{"formula": "Ac2MoO5", "sg": "Pnma", "xc": "r²SCAN", "largest atomic magnetic moment [μ_B]": 0.89, "saturation magnetization [T]": 0.00, "FM stabilisation energy against the most favourable competing order [meV per magnetic atom]": -15}
{"formula": "CuSiZr2", "sg": "I-4m2", "xc": "r²SCAN", "remark": "the magnetic order is undecided", "largest atomic magnetic moment [μ_B]": 0.23, "saturation magnetization [T]": 0.00, "modulus of the electron spin polarization P(EF) [%]": 0.00, "FM stabilisation energy against the most favourable competing order [meV per magnetic atom]": -1}
{"formula": "BaTa3Zn5", "sg": "P-3m1", "xc": "r²SCAN", "remark": "the magnetic order is undecided", "largest atomic magnetic moment [μ_B]": 0.18, "saturation magnetization [T]": 0.01, "modulus of the electron spin polarization P(EF) [%]": 3}
{"formula": "AsFeSn", "sg": "P4/nmm", "xc": "r2SCAN+rVV10", "remark": "the magnetic order is undecided", "largest atomic magnetic moment [μ_B]": 2.83, "saturation magnetization [T]": 0.51, "modulus of the electron spin polarization P(EF) [%]": 26, "FM stabilisation energy against the most favourable competing order [meV per magnetic atom]": 0.0}
{"formula": "Ba4LaNi3O12", "sg": "R-3m", "xc": "r²SCAN", "largest atomic magnetic moment [μ_B]": 0.09, "saturation magnetization [T]": 0.04, "modulus of the electron spin polarization P(EF) [%]": 95, "FM stabilisation energy against the most favourable competing order [meV per magnetic atom]": 10}
{"formula": "Co2Hf3Pd13Ti2", "sg": "C2/m", "xc": "r²SCAN", "remark": "the magnetic order is undecided", "largest atomic magnetic moment [μ_B]": 1.66, "saturation magnetization [T]": 0.00, "modulus of the electron spin polarization P(EF) [%]": 0.00, "FM stabilisation energy against the most favourable competing order [meV per magnetic atom]": -2}
{"formula": "B4HfMn", "sg": "Cmmm", "xc": "r²SCAN", "largest atomic magnetic moment [μ_B]": 1.74, "saturation magnetization [T]": 0.00, "modulus of the electron spin polarization P(EF) [%]": 0.00, "FM stabilisation energy against the most favourable competing order [meV per magnetic atom]": -29}
{"formula": "Ir3Mn", "sg": "P63/mmc", "xc": "r²SCAN", "largest atomic magnetic moment [μ_B]": 3.32, "saturation magnetization [T]": 0.00, "modulus of the electron spin polarization P(EF) [%]": 0.00, "FM stabilisation energy against the most favourable competing order [meV per magnetic atom]": -98}
{"formula": "CrO4Ti", "sg": "Cc", "xc": "r2SCAN+U", "largest atomic magnetic moment [μ_B]": 1.91, "saturation magnetization [T]": 0.39, "modulus of the electron spin polarization P(EF) [%]": 100, "FM stabilisation energy against the most favourable competing order [meV per magnetic atom]": 17.4}
{"formula": "Fe2MnP3", "sg": "Pnma", "xc": "r²SCAN", "largest atomic magnetic moment [μ_B]": 2.20, "saturation magnetization [T]": 0.00, "modulus of the electron spin polarization P(EF) [%]": 0.00, "FM stabilisation energy against the most favourable competing order [meV per magnetic atom]": -37}
{"formula": "NiAs2S4", "sg": "P21/m", "xc": "r2SCAN+rVV10", "largest atomic magnetic moment [μ_B]": 1.34, "saturation magnetization [T]": 0.00, "FM stabilisation energy against the most favourable competing order [meV per magnetic atom]": -36}
{"formula": "O6TiV2", "sg": "P42/mnm", "xc": "r2SCAN+U", "largest atomic magnetic moment [μ_B]": 0.83, "saturation magnetization [T]": 0.26, "FM stabilisation energy against the most favourable competing order [meV per magnetic atom]": 5.1}
{"formula": "BFeSe3", "sg": "C2/m", "xc": "r2SCAN+rVV10", "largest atomic magnetic moment [μ_B]": 2.11, "saturation magnetization [T]": 0.00, "FM stabilisation energy against the most favourable competing order [meV per magnetic atom]": -37}
{"formula": "Co3MoNi3", "sg": "P21/m", "xc": "r²SCAN", "remark": "the magnetic order is undecided", "largest atomic magnetic moment [μ_B]": 2.00, "saturation magnetization [T]": 0.88, "modulus of the electron spin polarization P(EF) [%]": 31, "FM stabilisation energy against the most favourable competing order [meV per magnetic atom]": 1}
{"formula": "Se5V", "sg": "C2", "xc": "r2SCAN+rVV10", "largest atomic magnetic moment [μ_B]": 1.28, "saturation magnetization [T]": 0.00, "FM stabilisation energy against the most favourable competing order [meV per magnetic atom]": -4}
{"formula": "CoInLaO5", "sg": "R-3", "xc": "r2SCAN+U", "remark": "the magnetic order is undecided", "largest atomic magnetic moment [μ_B]": 1.12, "saturation magnetization [T]": 0.12, "FM stabilisation energy against the most favourable competing order [meV per magnetic atom]": 0.0}
{"formula": "CoN5Ti2Y2", "sg": "C2/m", "xc": "r²SCAN", "largest atomic magnetic moment [μ_B]": 1.77, "saturation magnetization [T]": 0.00, "modulus of the electron spin polarization P(EF) [%]": 0.00, "FM stabilisation energy against the most favourable competing order [meV per magnetic atom]": -6}
{"formula": "Al4FePd2", "sg": "R-3m", "xc": "r²SCAN", "largest atomic magnetic moment [μ_B]": 1.82, "saturation magnetization [T]": 0.00, "modulus of the electron spin polarization P(EF) [%]": 0.00, "FM stabilisation energy against the most favourable competing order [meV per magnetic atom]": -80.9}
{"formula": "Al2Mn6MoTi3", "sg": "P3m1", "xc": "r²SCAN", "remark": "the magnetic order is undecided", "largest atomic magnetic moment [μ_B]": 2.76, "saturation magnetization [T]": 0.03, "modulus of the electron spin polarization P(EF) [%]": 3}
{"formula": "R-MnO2", "xc": "r2SCAN+U", "largest atomic magnetic moment [μ_B]": 2.59, "saturation magnetization [T]": 0.00, "FM stabilisation energy against the most favourable competing order [meV per magnetic atom]": -25.4, "experiment": "MnO2 (P42/mnm): ordered moment 2.34 μB (for Mn)"}
{"formula": "Ba2CuO3", "sg": "Immm", "xc": "r2SCAN+U", "largest atomic magnetic moment [μ_B]": 0.50, "saturation magnetization [T]": 0.00}
{"formula": "YSc3Fe6Si2", "sg": "P3m1", "xc": "r²SCAN", "largest atomic magnetic moment [μ_B]": 2.44, "saturation magnetization [T]": 0.00, "modulus of the electron spin polarization P(EF) [%]": 13, "FM stabilisation energy against the most favourable competing order [meV per magnetic atom]": -66}
{"formula": "SeTe2V3", "sg": "Cmcm", "xc": "r2SCAN+rVV10", "largest atomic magnetic moment [μ_B]": 2.46, "saturation magnetization [T]": 0.00, "FM stabilisation energy against the most favourable competing order [meV per magnetic atom]": -190}
{"formula": "CrGe4", "sg": "P4/mmm", "xc": "r²SCAN", "remark": "the magnetic order is undecided", "largest atomic magnetic moment [μ_B]": 2.30, "saturation magnetization [T]": 0.30, "modulus of the electron spin polarization P(EF) [%]": 21, "FM stabilisation energy against the most favourable competing order [meV per magnetic atom]": 1}